orthorhombic RbAuSe(100) surface (Cmcm, no. 63), 13.5 Å thin film
functional: LDA
electron affinity (EA): 3.09 eV

NiCuC4N4, neutral missing C atom (VC) in a sheet, 20-atom supercell
functional: HSE06
electron affinity (EA): 5.63 eV

YAl3O6 (C2/c), (100) surface, 9.6 Å film
functional: LDA
electron affinity (EA): 2.66 eV

CuGa2AsTe2, (100) film, about 10 Å thick (on the ordered crystal's own axes)
functional: HISS
electron affinity (EA): 3.98 eV

monoclinic TiS2 (C2/m, no. 12), atomically thin sheet, 1 ML
functional: r2SCAN+D3(BJ)
electron affinity (EA): 5.77 eV

monoclinic ordered Sn0.5Ge0.5Te(010) surface (Cm, no. 8), 10.7 Å thin film
functional: HSE06
electron affinity (EA): 4.06 eV

trigonal Sr2CN2F2(11-20) surface (P-3m1, no. 164), 4.0 Å thin film
functional: r2SCAN
electron affinity (EA): 1.07 eV

NdAlH6 (R-3m), (11-20) surface, 15.7 Å film
functional: PBEsol+SOC
remark: doubtful
electron affinity (EA): 4.52 eV

VOF3, atomically thin sheet
functional: HSE06
electron affinity (EA): 5.58 eV

trigonal ordered Rb0.5K0.5ZnP(11-20) surface (P-3m1, no. 164), 6.1 Å thin film
functional: HSE06
electron affinity (EA): 2.43 eV

BaCuBiSe3 (P21/m), (010) surface, 8.3 Å film
functional: HSEsol
electron affinity (EA): 3.12 eV

monoclinic SnSe (P21/m, no. 11), atomically thin sheet, 2-layer
functional: LDA
remark: doubtful: the cells may differ in a second way, such as a distortion that only some of them made, so their differences needn't come from the stated change
electron affinity (EA): 3.92 eV
experiment: SnSe (orthorhombic (GeS-type, Pnma)): electron affinity = 4.03 eV ((100) face, photoemission plus optical absorption)